First-principles data

At the r2SCAN+U level, gamma-copper divanadate shows a largest atomic moment of 0.72 μB, a magnetisation of 0.00 T and a lead of parallel spins over the best other order of -4 meV per magnetic atom. In experiments on Cu2V2O7 (Fdd2), the ordered moment is 0.93 μB (for Cu, neutron diffraction). According to rev-vdW-DF2, Re3H [Immm] has a magnetic moment of 0.00 μB per atom. According to r2SCAN+DMFT at 600 K with a fixed double counting, 6H-barium ruthenium trioxide (double counting: fixed, bands: r2scan, kelvin: 600) has a resistivity's change with a tenth of the assumed scattering rate of 25 % and a paramagnet's electronic thermal conductivity at 600 K by DMFT of 5.7 W/(m K). According to PBEsol, Bi3SnSb6 [R3m, rhombohedral] has a phonon-limited resistivity at 300 K of 27.5 μΩ cm. At the r2SCAN+U level, CuGeF6 [P-1, triclinic] shows a density of 4.47 g/cm³ and an energy above competing phases of -77 meV/atom. According to PBEsol, the (401) surface of Ca5Sm2Rh [C2/m] has a surface energy of 0.58 J/m². At the r2SCAN level, Ta2Al2BeO9 [Cc, monoclinic] shows a shear modulus of 102 GPa and a Young's modulus of 261 GPa. At the r2SCAN+rVV10 level, yttrium digermanate(110) [C2/m, monoclinic] shows an ionization energy of 6.80 eV. At the r2SCAN level, Sr2CaTi3Pd6Sb6 [P3m1] shows a density of 6.92 g/cm³, an energy above competing phases of 4 meV/atom and a cohesive energy of 4.14 eV/atom. At the HSE06 level, MgNa2H4 [I4/mmm, tetragonal] shows a formation energy of -0.23 eV per atom. According to r2SCAN+rVV10, CuHgCdAlTe4 [I-4] has a volume of 30.6 Å³ per atom. At the HSE06 level, strontium dinitrate [Pa-3, cubic] shows a magnetic moment of 0.00 μB per atom. According to r2SCAN, Y3Gd5O12 [I212121, orthorhombic] (remark: the magnetic order is undecided) has a magnetic moment of 0.35 μB per atom. According to r2SCAN, Be2AsN3 [Imm2, orthorhombic] has a magnetic moment of 0.00 μB per atom. According to r2SCAN+rVV10, In2Ba4Te2Se5 [P4/mbm, tetragonal] has a lattice thermal conductivity in its best direction at 300 K by the Boltzmann equation in r2SCAN of 1.02 W/(m K). According to AMSET without the carriers' screening of phonons (r2SCAN's bands fitted to HSE06's, with spin-orbit coupling), stannite ZnCu2SiTe4 [I-42m, tetragonal] (temperature: 600, bands: hse06, carriers: holes, doping: 19) has a mobility of holes at 600 K by AMSET of 119 cm²/(V s), a mobility of holes at 600 K by AMSET along the second-best axis of 115 cm²/(V s), a share of polar phonons in the pure crystal's scattering of holes at 600 K of 90 %, a rate at which polar phonons scatter holes in the pure crystal at 600 K of 29.7 per ps, a mobility with 10¹⁹ holes per cm³ at 600 K by AMSET of 85 cm²/(V s) and a conductivity with 10¹⁹ holes per cm³ at 600 K by AMSET of 136 S/cm. According to r2SCAN, RhCoHf2Sb2(105) [I-42d, tetragonal] (no spin) (remark: may be polar) has a surface energy of 1.99 J/m². According to r2SCAN+U, WMo2O6 [Pbcn] has a bulk modulus of 205 GPa. At the r2SCAN level, Ta3Ti [R3m, rhombohedral] shows a volume of 17.8 Å³ per atom. According to r2SCAN+rVV10, BaLiN [Pca21, orthorhombic] has a volume of 18.2 Å³ per atom. According to r2SCAN, HfSc5N5 [C2/m, monoclinic] has a density of 5.71 g/cm³, an energy above competing phases of 28 meV/atom, a cohesive energy of 6.56 eV/atom and a states at Fermi level of 0.28 per eV per atom. According to r2SCAN+rVV10, the (0001) surface of KPrS2 [R-3m] has a surface energy of 0.62 J/m². At the PBEsol level, Ni2CoSi6 [C2/c, monoclinic] shows a density of 5.01 g/cm³, an energy above competing phases of -13 meV/atom and a states at Fermi level of 0.12 per eV per atom. According to r2SCAN, ZrSn3O8 [Pmmm] (temperature: 300) has a lattice thermal conductivity in its best direction at 300 K by the Boltzmann equation in r2SCAN of 42.06 W/(m K), a mean lattice thermal conductivity with one isotope of each element at 300 K by the Boltzmann equation in r2SCAN of 32.99 W/(m K), a share of the heat-carrying phonons' scattering that is by four-phonon collisions at 300 K by the Boltzmann equation in r2SCAN of 4.0 %, a free path beyond which half of the heat is carried at 300 K by the Boltzmann equation in r2SCAN of 68.2 nm, a lattice thermal conductivity along a at 300 K by the Boltzmann equation in r2SCAN of 27.12 W/(m K) and a lattice thermal conductivity along b at 300 K by the Boltzmann equation in r2SCAN of 26.21 W/(m K).